Simulation summary

NbTaO₃F₃(0001) surface [R3m, no. 160], another termination / DFT (r2SCAN) / surface energy: 1.27 J/m2
SnIn₃Ni₄Zr₄Li₃ [R3m, no. 160] / hybrid DFT (HSE06) / volume: 16.3 Å³/atom
ordered Hg₀.₂₅Cd₀.₅Zn₀.₂₅Sb [Pc, no. 7] / DFT (r2SCAN) / lattice thermal conductivity along a at 300 K by the Boltzmann equation in r2SCAN: 0.40 W/(m K) / lattice thermal conductivity along b at 300 K by the Boltzmann equation in r2SCAN: 0.50 W/(m K) / lattice thermal conductivity along c at 300 K by the Boltzmann equation in r2SCAN: 0.51 W/(m K) / free path beyond which half of the heat is carried at 300 K by the Boltzmann equation in r2SCAN: 36.7 nm / mean lattice thermal conductivity with one isotope of each element at 300 K by the Boltzmann equation in r2SCAN: 0.47 W/(m K) / share of the heat-carrying phonons' scattering that is by four-phonon collisions at 300 K by the Boltzmann equation in r2SCAN: 23.7 %
Mg₂SrN₂ [P3̄m1, no. 164] / hybrid DFT (HSE06) / calculated least direct gap: 2.95 eV / density: 3.83 g/cm³
Mo19Si5 [Pmmm], spin-orbit: if heavy / DFT (r2SCAN) / logarithmic mean energy of the phonons that couple in r2SCAN, with any correction for spin-orbit coupling: 22.9 meV / London penetration depth without defects in r2SCAN, with any correction for spin-orbit coupling: 64 nm / coherence length without defects in r2SCAN, with any correction for spin-orbit coupling: 176 nm / spread of the superconducting gap over the Fermi surface in r2SCAN, with any correction for spin-orbit coupling: 43 % / product of λ and the phonons' mean square energy in r2SCAN, with any correction for spin-orbit coupling: 319 meV²
CsDyCdSe3 [Cmcm] / hybrid DFT (HSE06) (remark: 4f levels left out) / calculated least direct gap: 3.11 eV / calculated band gap with spin-orbit coupling: 2.99 eV [experiment: band gap = 2.57 eV (single crystal, (010) face)]
SnGe3S4 [R3] / r2SCANh / magnetic moment: 0.00 μB/atom
CuAu2TaTe4 [P-42c] / strained cells' levels (r2SCAN, without spin-orbit coupling) / electrons' deformation potential: 2.2 eV
ZnHg₂Tl₂S₄ [C2/c, no. 15] / r2SCAN+rVV10 / formation energy: -0.46 eV/atom
rutile VO₂ [P4₂/mnm, no. 136] / DFT (r2SCAN) / bulk modulus: 242 GPa [experiment: VO2 (monoclinic M1, P21/c): bulk modulus = 213 GPa (300 K, high-pressure powder XRD)]
Sc2Ge2SeS4 [P-3m1] / hybrid DFT (HSE06) / calculated least direct gap: 1.35 eV
HfK₂Te₂Cl [P6₃/mmc, no. 194] / r2SCAN+rVV10 (remark: the magnetic order is undecided) / magnetic moment: 0.15 μB/atom